PbRu2SnO6 in P4/mmm, #123; DFT (LDA); average volume per atom: 11.7 Å³ per atom
ordered Cd0.5Zn0.5Se in P3m1, #156; DFT-PBE; average volume per atom: 26.5 Å³ per atom
Fe8Co7Ni in P4/mmm, #123, at 6 GPa; MEAM (force field); average volume per atom: 11.3 Å³ per atom
CaCu5-type LaNi5, at 16 GPa; DFT-PBEsol; average volume per atom: 12.6 Å³ per atom; vs experiment: LaNi5 (P6/mmm) at ambient pressure: volume 14.42 Å³/atom (diffraction)
ZrTa3Si4 in Pmm2, #25; DFT-PBEsol (remark: doubtful); average volume per atom: 16.1 Å³ per atom
TaNbC2 in P-6m2, +0.8% biaxial strain in the (0001) plane; SevenNet-l3i5 (machine-learned potential); average volume per atom: 13.5 Å³ per atom
SnSi2Ge3 in P3m1, #156, +1.6% uniaxial strain along [1-100]; PET-OMAD-S (machine-learned potential); average volume per atom: 23.7 Å³ per atom
Mn2NiCuSb2 in R3m, #160, -1.6% uniaxial strain along [0001]; DFT-PBEsol; average volume per atom: 17.1 Å³ per atom
rhombohedral Sb in R-3m, -2.4% uniaxial strain along [0001]; PET-OMat-S (machine-learned potential); average volume per atom: 31.6 Å³ per atom; vs experiment: unstrained Sb (R-3m): volume 30.14 Å³/atom (diffraction)
AgAl5S8 in F-43m, #216, at 9 GPa; DFT-PBE; average volume per atom: 17.3 Å³ per atom
CdSnSi2O6 in C2/c, #15, +1.2% biaxial strain in the (001) plane; DFT (r2SCAN); average volume per atom: 13.1 Å³ per atom
Zr2GeSiO8 in Pmmm, #47; rigid-ion Morse (force field); average volume per atom: 10.8 Å³ per atom
ordered Zr0.5Ti0.5O2 in I-4m2, #119; rigid-ion Morse (force field); average volume per atom: 12.9 Å³ per atom
SmNiSi3 in Cmmm, #65; DFT-PBE; average volume per atom: 16.9 Å³ per atom
Li3TaO4 in Pmn21, #31, +1% uniaxial strain along [001]; PET-OMat-S (machine-learned potential); average volume per atom: 11.7 Å³ per atom; vs experiment: unstrained Li3TaO4 (C2/c): volume 9.39 Å³/atom (diffraction)
2H-WSe2 in P63/mmc, #194, -1.2% biaxial strain in the (0001) plane; GFN1-xTB (tight binding); average volume per atom: 18.5 Å³ per atom; vs experiment: unstrained WSe2 (P63/mmc): volume 20.26 Å³/atom (diffraction)
LiAgF4 in P21/c, #14, +4.5% uniaxial strain along [100]; DFT-PBEsol; average volume per atom: 13.6 Å³ per atom
YSc2N3 in P-3m1, #164, at 6 GPa; DFT-PBE; average volume per atom: 12.2 Å³ per atom
ordered ZnSe0.5Te0.5 in P3m1, #156; DFT-PBEsol; average volume per atom: 25.1 Å³ per atom
Cd2SnSe2Te in P3m1, #156, at 6 GPa; PET-OMat-S (machine-learned potential); average volume per atom: 24.2 Å³ per atom
In2HfZrSi2 in P-3m1, at 6 GPa; PET-OMAD-S (machine-learned potential); average volume per atom: 17.9 Å³ per atom
calcite-type NiCO3; CHGNet 0.3.0 (machine-learned potential); average volume per atom: 9.4 Å³ per atom; vs experiment: volume 8.98 Å³/atom (diffraction)
cubic perovskite BaZrO3, at 4 GPa; DFT-PBEsol; average volume per atom: 14.3 Å³ per atom; vs experiment: BaZrO3 (Pm-3m) at ambient pressure: volume 14.73 Å³/atom (diffraction)
AsMnO3 in I4mm; rev-vdW-DF2; average volume per atom: 11.9 Å³ per atom